Ge2 La1 Pd2 in I4/mmm, No. 139, uniaxially strained by +3% along [100], zero transverse strain / SevenNet-0 (machine-learned potential) / energy difference ΔE with respect to the unstrained lattice: 7.383 meV per atom / uniaxial tensile stress (negative in compression): 3.776 GPa
graphite (carbon) in P6₃/mmc, No. 194, biaxial ε_∥ = +1%, (0001) plane / rev-vdW-DF2 / energy difference ΔE with respect to the unstrained lattice: 6.307 meV per atom / average in-plane stress (σ_xx + σ_yy)/2 (tensile > 0): 11.84 GPa
Cd2 Pd1 in I4/mcm, No. 140 / DFT-PBEsol (remark: without LO-TO splitting) / maximum zone-center phonon frequency (no LO-TO splitting): 217 cm^-1
Ba1 Hf2 O6 Pb1 in Amm2, No. 38 / DFT (LDA) (remark: doubtful: it includes the strain energy of another functional's geometry) / ΔE_f: -3.33 eV per atom
carobbiite (potassium fluoride) / PBE+D3 / cell volume per atom: 19.5 Å³ per atom [measured: volume = 19.11 Å³/atom (diffraction)]
Al3 As1 P2 in P3m1, No. 156 / PET-OMAD-S (machine-learned potential) / cell volume per atom: 21.2 Å³ per atom
Ba1 O2 S1 Sn1 in P4mm, No. 99 / revPBE (remark: doubtful) / average DOS within approximately ±0.2 eV of the Fermi level: 0.042 states/eV per atom
Mg3 Se4 Zn1 in P-43m, No. 215 / DFT-PBE / static relative permittivity: 8.1
Cu3 Mg1 O4 in P-43m, No. 215 / DFT-PBE / calculated band-gap energy: 0.00 eV
Tl5MnO4 in Pmn21 / PBE+U / ΔE_f: -1.02 eV per atom
Ge2 N4 Sn1 in Imma, No. 74, (001) biaxial strain, ε_∥ = +2%, ε_⊥ = 0 / DFT (LDA) / average electron effective mass: 0.12 m_e
scandium(III) selenide in R-3m, No. 166 / PBE+D3(BJ) / ρ: 4.663 g cm⁻³ / mean distance to the closest neighbouring atom: 2.641 Å / a: 3.821 Å / c lattice constant: 27.62 Å / average distance from the Sc site to its 6 nearest neighbors: 2.709 Å [measured: Sc2Se3 (Sc2S3 type, orthorhombic, Fddd): density = 4.55 g/cm³ (298 K)]
Al1 Ge1 O8 Si1 Ta1 in I-4m2, No. 119, biaxial ε_∥ = +0.5%, (001) plane / HSE06@PBE / calculated band-gap energy: 5.73 eV
B2 N1 Sb1 in P-6m2, No. 187 / DFT (LDA) / ΔE_f: 1.48 eV per atom
Ta4CrC5 in R-3m / DFT-PBEsol / average DOS within approximately ±0.2 eV of the Fermi level: 0.360 states/eV per atom / spin polarization ratio near the Fermi energy: 15.30 % / highest spin moment of any atom: 1.733 μ_B
corundum V2O3 in R-3c, +1.5% shear strain between [11-20] and [1-100] / DFT-PBE (remark: doubtful) / average DOS within approximately ±0.2 eV of the Fermi level: 0.262 states/eV per atom / spin polarization ratio near the Fermi energy: 33.98 %
Al2 As1 Sb1 in R3m, No. 160 / DFT (r2SCAN) / single-crystal elastic constant C33: 131.1 GPa / single-crystal elastic constant C44: 32.89 GPa / VRH Poisson's ratio: 0.255 / empirically predicted hardness H_V: 5.648 GPa / longitudinal sound velocity v_l (polycrystalline): 5.340 km/s / polycrystalline transverse sound velocity: 3.064 km/s
Ag2 As1 K1 O4 in I-42m, No. 121 / HSE06@PBE / calculated band-gap energy: 1.73 eV
SRO in I4/mcm, No. 140, biaxial ε_∥ = +2.4%, (001) plane / MACE-MPA-0 (machine-learned potential) / energy difference ΔE with respect to the unstrained lattice: 7.410 meV per atom / average in-plane stress (σ_xx + σ_yy)/2 (tensile > 0): 3.876 GPa
akimotoite (magnesium metasilicate), biaxial ε_∥ = -3%, (0001) plane / rigid-ion Morse (force field) / energy difference ΔE with respect to the unstrained lattice: 27.21 meV per atom / average in-plane stress (σ_xx + σ_yy)/2 (tensile > 0): -16.61 GPa
Ge1 O8 Si1 Sn2 in Pmmm, No. 47 / DFT-PBEsol / ΔE_f: -1.88 eV per atom
Ge3 Si1 in R3m, No. 160, biaxial ε_∥ = -1.5%, (0001) plane / DFT-PBEsol / calculated lowest direct bandgap: 0.515 eV
Ni4ZnO5 in Immm, +3% biaxial strain in the (001) plane, other dimensions held / DFT-PBE / magnetic moment per atom: 0.79 Bohr magnetons per atom
Se7 Te1 W2 Zr2 in P3m1, No. 156 / rev-vdW-DF2 / cell volume per atom: 23.3 Å³ per atom